CH6BF4N3 (R3m): calculated and measured properties

### Lattice constant c
| source | value | notes |
|---|---|---|
| HSE06+D3 | 8.585 Å | calculated |
| expt. | 9.105 Å | diffraction |

### Lattice constant a
| source | value | notes |
|---|---|---|
| HSE06+D3 | 7.373 Å | calculated |
| expt. | 7.452 Å | diffraction |

### Band gap
| source | value | notes |
|---|---|---|
| LDA | 5.52 eV | calculated |
| mTASK | 7.88 eV | calculated |
| HSE06+D3 | 7.45 eV | calculated |
| HSE06 | 7.35 eV | calculated |
| GLLB-SC | 9.12 eV | calculated |
| r²SCAN | 6.32 eV | calculated |
| r2SCAN+rVV10 | 6.23 eV | calculated |
| r2SCAN+D3(BJ) | 6.29 eV | calculated |
| GAM | 5.73 eV | calculated |
| rVV10 | 5.43 eV | calculated |
| HISS | 8.28 eV | calculated |
| PBEsol+D3(BJ) | 5.38 eV | calculated |
| expt. | 6.42 eV | optical gap, UV transmission cut-off edge |